First-principles data

[r2SCAN meta-GGA] PdLi (P-6m2): intrinsic resistivity at 300 K = 3.1 μΩ-cm
[PET-OMAD-S (machine-learned potential)] epsilon-FeSi (P213), at 6 GPa: average volume per atom = 10.4 Å³ per atom
[PET-OMat-S (machine-learned potential)] rock-salt HfC (Fm-3m), -1% (110) biaxial strain: elastic strain energy = 3.996 meV atom⁻¹, average in-plane stress (tensile positive) = -5.188 GPa
[RPBE] hexagonal Ag2O (P-3m1): DOS near E_F (about ±0.2 eV) = 0.633 states/eV per atom, Fermi-surface average of v_F = 3.809 10⁵ m/s
[DFT (PBEsol)] Ga2AlN3 (P3m1), -1% biaxial strain in the (0001) plane (remark: without LO-TO splitting): highest optical phonon frequency at Γ = 755 1/cm
[DFT (PBE)] hcp Mg, +3% biaxial (0001) strain at constant perpendicular cell length: (ρλ)_ab = 9.898 10⁻¹⁶ Ω m², ρλ product along [001] = 9.375 10⁻¹⁶ Ω m², average in-plane stress (tensile positive) = 2.325 GPa
[PBE+D3] zinc-blende ZnSe (F-43m): calculated direct gap E_g,dir = 1.304 eV; vs experiment: band gap 2.67 eV (zincblende)
[DFT-LDA] Ir2CS (P6_3/mmc) (remark: doubtful: it includes the strain energy of another functional's geometry): enthalpy of formation = 0.66 eV atom⁻¹
[SCAN] diamond-cubic Ge (Fd-3m) (remark: doubtful: the gap is so narrow that the bands may be crossed or inverted): calculated direct gap E_g,dir = 0.144 eV
[DFT (PBE)] NbTaSi (P3m1): DOS near E_F (about ±0.2 eV) = 0.482 states/eV per atom, Fermi-surface average of v_F = 5.345 10⁵ m/s
[DFT (PBE)] InNa (Fd-3m): DOS near E_F (about ±0.2 eV) = 0.271 states/eV per atom, Fermi-surface average of v_F = 7.368 10⁵ m/s
[DFT-LDA] gamma''-Ni3Nb: average volume per atom = 11.5 Å³ per atom; vs experiment: volume 12.14 Å³/atom (diffraction)
[PET-OMAD-S (machine-learned potential)] Hg2Pt (P4/mmm): B_0 = 100 GPa
[r2SCAN meta-GGA] MoWB (P3m1), keeping the WMoC lattice: (ρλ)_ab = 12.08 10⁻¹⁶ Ω m², ρλ product along [001] = 7.776 10⁻¹⁶ Ω m²
[rSCAN] hexagonal LaCl3 (P6_3/m), -3% (0001) biaxial strain: calculated VBM–CBM gap = 4.62 eV; vs experiment: unstrained LaCl3 (P63/m): band gap 7.0 eV
[DFT (PBE)] YScGa2N4 (P4mm), on the lattice of YScIn2N4 (remark: doubtful: the gap is so narrow that the bands may be inverted): CBM effective mass = 0.09 m₀
[PET-OMAD-S (machine-learned potential)] CuPt-type In0.5Al0.5P: shear modulus (VRH average) = 33.89 GPa, VRH Young's modulus = 88.07 GPa, C11 = 124.9 GPa, C12 = 50.21 GPa, C13 = 42.79 GPa, C33 = 136.9 GPa
[DFT-LDA] ZnCu2Ni (P4/mmm): enthalpy of formation = -0.15 eV atom⁻¹
[DFT (PBEsol)] B3 BeSe (remark: without LO-TO splitting): highest optical phonon frequency at Γ = 511 1/cm; vs experiment: BeSe (F-43m): highest zone-centre phonon 501 cm⁻¹ (film, Raman scattering)
[DFT (PBEsol)] BiMgK (P4/nmm): enthalpy of formation = -0.50 eV atom⁻¹
[PET-OMAD-S (machine-learned potential)] Ti (P6/mmm), at 12 GPa: B_0 = 143 GPa; vs experiment: Ti (P6/mmm) at ambient pressure: bulk modulus 111 GPa (polycrystal, resonant ultrasound)
[DFT-LDA] B1 CsCl: B_0 = 20 GPa; vs experiment: CsCl (Pm-3m): bulk modulus 18.2 GPa (isothermal, zero pressure)
[PET-OMAD-S (machine-learned potential)] L12 TiIr3 (Pm-3m): average volume per atom = 14.1 Å³ per atom; vs experiment: volume 14.21 Å³/atom (diffraction)
[vdW-DF-cx] BN (Fmm2): average volume per atom = 8.7 Å³ per atom; vs experiment: BN (F-43m): volume 5.91 Å³/atom (diffraction)
[r2SCAN meta-GGA] cubic BAs (F-43m), at 3 GPa: hole effective mass (harmonic mean over directions) = 0.220 m₀
[r2SCAN+D3(BJ)] CdCl2-type CdBr2: calculated VBM–CBM gap = 3.40 eV; vs experiment: band gap 4.47 eV
[DFT (PBEsol)] GaRu2Ta3 (P4/mmm) (remark: without LO-TO splitting): highest optical phonon frequency at Γ = 216 1/cm
[WC] L12 Pt3In (Pm-3m): average volume per atom = 16.1 Å³ per atom; vs experiment: volume 15.86 Å³/atom (diffraction)
[DFT-LDA] Ca2BaSb2 (P-3m1): CBM effective mass = 0.48 m₀
[DFT (PBE)] TaWN (P3m1): enthalpy of formation = -0.32 eV atom⁻¹
[PBE+D2] diamond (C): hole effective mass (harmonic mean over directions) = 0.346 m₀; vs experiment: hole mass 1.1 m_e (diamond, 300 K)
[DFT (PBEsol)] AlIn2PSb2 (I-4m2): B_0 = 53 GPa